First-principles data

Task: estimate the r²SCAN result for boron antimonide (BSb) [F-43m, #216].
Answer: volume 18.2 Å³ per atom

Measurements on LuHg (Pm-3m) find a volume of 23.46 Å³/atom (diffraction).
Task: estimate the RPBE result for CsCl-type LuHg [Pm-3m].
Answer: volume 25.4 Å³ per atom

Task: estimate the AM05 result for IrCo intermetallic [R-3m, #166] (-0.8% uniaxial strain along [11-20]) (remark: not the ground state).
Answer: volume 12.3 Å³ per atom

Q: What does GGA-PBEsol give for Ag4CuInSn2 intermetallic [Pm, #6] (-2% biaxial strain in the (010) plane)?
A: The volume is 19.3 Å³ per atom.